Calculated properties

With PET-OMat-S (machine-learned potential), we obtain for ZrScTi2Ni8Ga4 (space group I4/mmm) a stiffness matrix element C44 of 64.45 GPa, a Poisson's ratio from the Hill-averaged bulk and shear moduli of 0.365, a speed of sound (longitudinal, polycrystalline) of 5.285 km s⁻¹, a polycrystalline transverse sound velocity of 2.439 km s⁻¹ and a Debye temperature from elastic constants of 344.6 K.
With MACE-MPA-0 (machine-learned potential), we obtain for the Mn-Ni-Sn compound MnNiSn (space group P63/mmc, hexagonal) a stiffness matrix element C44 of 32.83 GPa, a Poisson's ratio from the Hill-averaged bulk and shear moduli of 0.364, a speed of sound (longitudinal, polycrystalline) of 4.271 km s⁻¹, a polycrystalline transverse sound velocity of 1.977 km s⁻¹ and a Debye temperature from elastic constants of 266.6 K.
Calculations on NaHgF3 (space group R3c) with PET-MAD-S 1.6 (machine-learned potential) yield a stiffness matrix element C44 of 15.02 GPa, a Poisson's ratio from the Hill-averaged bulk and shear moduli of 0.357, a speed of sound (longitudinal, polycrystalline) of 3.052 km s⁻¹, a polycrystalline transverse sound velocity of 1.441 km s⁻¹ and a Debye temperature from elastic constants of 197.4 K.
Calculations on the Ni-Mg compound NiMg3 (space group Pm-3m, cubic) with r2SCAN yield a stiffness matrix element C44 of 60.05 GPa, a Poisson's ratio from the Hill-averaged bulk and shear moduli of 0.282, a speed of sound (longitudinal, polycrystalline) of 5.770 km s⁻¹, a polycrystalline transverse sound velocity of 3.178 km s⁻¹ and a Debye temperature from elastic constants of 407.7 K.
Calculations on Ba3CaGe2O9 (space group P-3m1, trigonal) with MACE-MPA-0 (machine-learned potential) yield a stiffness matrix element C44 of 49.48 GPa, a Poisson's ratio from the Hill-averaged bulk and shear moduli of 0.292, a speed of sound (longitudinal, polycrystalline) of 5.225 km s⁻¹, a polycrystalline transverse sound velocity of 2.832 km s⁻¹ and a Debye temperature from elastic constants of 388.5 K.
Calculations on calcium lutetium zirconium oxide (CaLu2ZrO6) (space group R3, rhombohedral) with MACE-MPA-0+D3(BJ) (machine-learned potential) yield a stiffness matrix element C44 of 69.18 GPa, a Poisson's ratio from the Hill-averaged bulk and shear moduli of 0.301, a speed of sound (longitudinal, polycrystalline) of 5.782 km s⁻¹, a polycrystalline transverse sound velocity of 3.087 km s⁻¹ and a Debye temperature from elastic constants of 430.4 K.
Calculations on NaPuCO5 (space group P63/mmc, hexagonal) with MACE-MPA-0 (machine-learned potential) yield a stiffness matrix element C44 of 9.13 GPa, a Poisson's ratio from the Hill-averaged bulk and shear moduli of 0.341, a speed of sound (longitudinal, polycrystalline) of 3.301 km s⁻¹, a polycrystalline transverse sound velocity of 1.623 km s⁻¹ and a Debye temperature from elastic constants of 223.5 K.
With rigid-ion Morse (force field), we obtain for magnesium titanium trioxide (space group I4/m, tetragonal) a stiffness matrix element C44 of 33.43 GPa, a Poisson's ratio from the Hill-averaged bulk and shear moduli of 0.301, a speed of sound (longitudinal, polycrystalline) of 6.744 km s⁻¹, a polycrystalline transverse sound velocity of 3.599 km s⁻¹ and a Debye temperature from elastic constants of 487.9 K. Measurements on MgTiO3 (R-3) find a Debye temperature of 687 K (from elastic constants, from the density and sound velocities measured by Liebermann). Measurements on MgTiO3 (ilmenite structure, R-3) find a longitudinal speed of sound of 8.38 km/s (polycrystal) and a transverse speed of sound of 4.49 km/s (polycrystal).